Simulation summary

When GeSi3 [P-4m2] (+3.6% biaxial strain in the (100) plane, other dimensions held) is calculated with PET-OMAD-S (machine-learned potential) (remark: without LO-TO splitting), the highest zone-center phonon is 452 cm⁻¹. When Si0.75Ge0.25 (diamond-type random alloy, Fd-3m) is measured, the highest zone-centre phonon is 502 cm⁻¹ (film, 300 K, Raman scattering).